DFT results

β-SrCN2
functional: DFT-HSE06
theoretical smallest valence-to-conduction band separation at the same k-point: 5.36 eV

AgO in P2_1/c
functional: r2SCAN+U
theoretical smallest valence-to-conduction band separation at the same k-point: 0.45 eV

V2O5 in Imm2
functional: DFT-HSE06
theoretical smallest valence-to-conduction band separation at the same k-point: 2.40 eV
lab value: V2O5 (Pmmn): smallest direct gap 2.3 eV (powder, diffuse reflectance)

double perovskite La2MgSnO6
functional: DFT-HSE06
theoretical smallest valence-to-conduction band separation at the same k-point: 6.07 eV
theoretical Eg (with SOC): 5.81 eV
theoretical density: 6.63 g/cm^3
energy above the convex hull of competing phases: 1 meV/atom

AuCrF7 in P2_1
functional: r2SCAN+U+rVV10
theoretical smallest valence-to-conduction band separation at the same k-point: 1.11 eV

CsCuGeS4 in P4_2/mnm
functional: DFT-HSE06
theoretical smallest valence-to-conduction band separation at the same k-point: 1.87 eV
theoretical Eg (with SOC): 1.87 eV

KSr3AlTiRu2O12 in Fd-3m
functional: DFT-HSE06
theoretical smallest valence-to-conduction band separation at the same k-point: 1.59 eV

Fr3ScF6 in Fm-3m
functional: DFT-HSE06
theoretical smallest valence-to-conduction band separation at the same k-point: 7.68 eV

TiSi2O5 in Immm
functional: r2SCAN+U
theoretical smallest valence-to-conduction band separation at the same k-point: 1.27 eV

Ba2FeCrO5 in Cm
functional: r2SCAN+U
theoretical smallest valence-to-conduction band separation at the same k-point: 1.80 eV

MgSiO3 in C2/m
functional: DFT-HSE06
theoretical smallest valence-to-conduction band separation at the same k-point: 6.68 eV
lab value: MgSiO3 (enstatite, Pbca): band gap 8.8 eV (300 K, normal-incidence specular reflectance)

CaB2TeO6 in P21/c
functional: DFT-r2SCAN
theoretical smallest valence-to-conduction band separation at the same k-point: 4.03 eV

Be2As2O7 in P-1
functional: DFT-r2SCAN
theoretical smallest valence-to-conduction band separation at the same k-point: 3.77 eV

Cu2PSe4F in C2
functional: r2SCAN+rVV10
theoretical smallest valence-to-conduction band separation at the same k-point: 0.84 eV

Rb2ThIrO6 in R3
functional: DFT-HSE06
theoretical smallest valence-to-conduction band separation at the same k-point: 2.14 eV

Cs4SnGe6Si2 in Cm
functional: r2SCANh
theoretical smallest valence-to-conduction band separation at the same k-point: 2.49 eV
theoretical Eg (with SOC): 2.37 eV
theoretical density: 3.87 g/cm^3
energy above the convex hull of competing phases: 42 meV/atom